Task: estimate the DD-RSH-CAM result for C14H16Cl2N2O6 [P-1, triclinic] (pressure: 0.5 GPa).
Answer: computed band-gap energy 4.2 eV

Q: What does r²SCAN+rVV10 give for CsRbWO4 (cesium rubidium tungsten oxide) [I-4, tetragonal] (lattice fixed to that of CsRbOsO4) (remark: doubtful)?
A: The m_h* (harmonic average over directions) is 4.891 m_0.

Q: What does GGA-PBEsol give for intermetallic MnCo3 [R-3m, rhombohedral]?
A: The magnetic moment is 0.5 μB/atom.
In the lab, Co0.75Mn0.25 (alloy, Fm-3m) shows a saturation moment per atom of 0.5 μB (magnetisation).

Q: What does HSE give for Ag2BaC2O6 [P-3, trigonal]?
A: The computed band-gap energy is 4.1 eV.

Task: estimate the WC result for VFeAs2 (vanadium iron arsenide) [Pmc2_1, orthorhombic] (parallel spins).
Answer: density of states N(E) averaged over approximately E_F ± 0.4 eV 0.854 states/eV per atom, spin polarization P close to the Fermi level -13.78 % and highest spin moment of any atom 1.131 μ_B

Task: estimate the SevenNet-0 (machine-learned potential) result for SrTe3 (strontium telluride) [P-42_1m, tetragonal] (pressure: 1 GPa) (remark: doubtful).
Answer: volume per atom 33 A^3/atom

Q: What does GGA-PBEsol give for BeHg2Zn2Se5 [R3m]?
A: The Hill-averaged shear modulus G_H is 21.41 GPa, the VRH Young's modulus is 57.27 GPa, the stiffness matrix element C11 is 81.52 GPa, the stiffness matrix element C12 is 43.14 GPa, the stiffness matrix element C13 is 41.93 GPa and the stiffness matrix element C33 is 119.2 GPa.

Q: What does BEEF-vdW give for Cr2B3 (chromium boride) [Cmcm, orthorhombic] (uniaxial strain ∥ [010]: +0.5%)?
A: The volume per atom is 8 A^3/atom.
When unstrained Cr2B3 (Cmcm) is measured, the volume is 8.10 Å³/atom (diffraction).

Q: What does GGA-PBEsol give for intermetallic Y4CuAg2In [R-3m, rhombohedral] (lattice fixed to that of La4CuAg2In)?
A: The density of states N(E) averaged over approximately E_F ± 0.2 eV is 0.860 states/eV per atom.

Q: What does GGA-PBEsol give for Cd2TeSO8 [P-4m2, tetragonal] (pressure: 0.5 GPa) (remark: doubtful: the cell may not be fully relaxed)?
A: The ΔV/V is -1.902 %.

Task: estimate the SG4 result for Ba2SnO4 (barium tin oxide) [Fddd, orthorhombic].
Answer: K_0 65 GPa

Q: What does PET-OMat-S (machine-learned potential) give for intermetallic Nb4Ni3Rh [Pmmm, orthorhombic] (remark: without LO-TO splitting)?
A: The highest-frequency Γ mode without LO–TO splitting is 260 cm-1.

Q: What does rev-vdW-DF2 give for rock-salt SnSe (input structure: Pmmn, No. 59)?
A: The Debye temperature from elastic constants is 247.2 K.
As measured, SnSe (Pnma) has a Debye temperature of 189 K (polycrystal, calorimetric, T^3 term of the low-temperature heat capacity).

Q: What does GGA-PBEsol give for Cd2Mg2S3Se [Cmm2, orthorhombic]?
A: The lowest optical phonon frequency at Γ (imaginary shown as negative) is 50.52 cm-1, the average ε_∞ is 5.270 and the directionally averaged long-wavelength refractive index is 2.296.

Task: estimate the LDA result for half-Heusler NiYSb ((001)-plane biaxial strain: -0.8%).
Answer: volume per atom 20 A^3/atom
Experimentally, unstrained NiYSb (F-43m) has a volume of 20.96 Å³/atom (diffraction).

Task: estimate the GGA-PBEsol result for intermetallic Pd7Al [P-1, triclinic].
Answer: formation energy from the elements -0.3 eV/atom

Q: What does rSCAN give for UFe3B2 [P6/mmm] (+3% biaxial strain in the (0001) plane)?
A: The volume per atom is 11 A^3/atom.
In experiments on unstrained UFe3B2 (P6/mmm), the volume is 11.04 Å³/atom (diffraction).

Task: estimate the r²SCAN+D3(BJ)-ATM result for CuTi4Al5 [P4/mmm] (+2.25% shear strain between [001] and [110]).
Answer: density of states N(E) averaged over approximately E_F ± 0.2 eV 0.649 states/eV per atom, energy difference ΔE with respect to the unstrained lattice 3.098 meV atom⁻¹ and shear stress τ 2.891 GPa

Task: estimate the r²SCAN result for Zr6GaSi (zirconium gallium silicide) [P-6m2, hexagonal].
Answer: volume per atom 20 A^3/atom

Q: What does LDA give for Cs3AgGe4 (cesium silver germanide) [Pmmn, orthorhombic]?
A: The electron effective mass is 0.81 m_0.

Task: estimate the r²SCAN result for intermetallic Ru2CoCu5 [P3m1, trigonal].
Answer: magnetic moment 0.4 μB/atom

Task: estimate the r²SCAN result for intermetallic Sr2Ca3Ir2 [C2/m, monoclinic].
Answer: average Ir-site bond length (7 nearest neighbors) 3.017 Å

Task: estimate the HSE06+BSE result for Al2MgGeO6 [R3, rhombohedral].
Answer: BSE refractive index at 589 nm 1.879

Task: estimate the LDA result for intermetallic CoPtAgAl3 [I4/mmm, tetragonal] (lattice fixed to that of CoNiAgAl3).
Answer: density of states N(E) averaged over approximately E_F ± 0.4 eV 0.437 states/eV per atom, spin polarization P close to the Fermi level -7.02 % and highest spin moment of any atom 0.453 μ_B